| compound | space group | system | functional | remark | result | experimental value |
|---|---|---|---|---|---|---|
| Ta4NbP5 | P-6m2 | - | DFT-r2SCAN | - | C44 200.1 GPa; Poisson's ratio (Voigt–Reuss–Hill average) 0.244; longitudinal wave velocity of the polycrystalline aggregate 6.083 km s⁻¹; transverse acoustic velocity v_T in polycrystalline form 3.541 km s⁻¹; Debye characteristic temperature from elastic data 465.8 K | - |
| ZrNF | F-43m | -1% [001] uniaxial strain | PET-OMat-S (machine-learned potential) | - | cell volume per atom 11.7 Å^3/atom | - |
| Fe5Co2Pd2Pt | Amm2 | - | SevenNet-0 (machine-learned potential) | - | minimum optical phonon frequency ω_min at the Γ point (imaginary modes negative) -95.86 cm^-1 | - |
| Ti3Al5 | Pmmm | +2% uniaxial strain along [100] | DFT-PBEsol | - | calculated VBM–CBM gap 0.00 eV | - |
| NiAs-type FeTe | - | - | DFT-PBE | doubtful | cell volume per atom 17.3 Å^3/atom | volume 17.67 Å³/atom (diffraction) |
| YLaSiGeO7 | P1 | +2.4% equibiaxial strain in (010) | DFT-r2SCAN | - | average electron effective mass 0.51 m_e | - |
| ordered AlAs0.5Sb0.5 | P3m1 | +3% [1-100] uniaxial strain | PBE0 | - | calculated VBM–CBM gap 1.20 eV | - |
| spinel CuGa2O4 | Fd-3m | - | DFT-HSE06 | - | calculated VBM–CBM gap 0.00 eV | CuGa2O4 (amorphous): optical gap 3.59 eV (film, as-deposited by RF sputtering, not crystallized, Tauc plot) |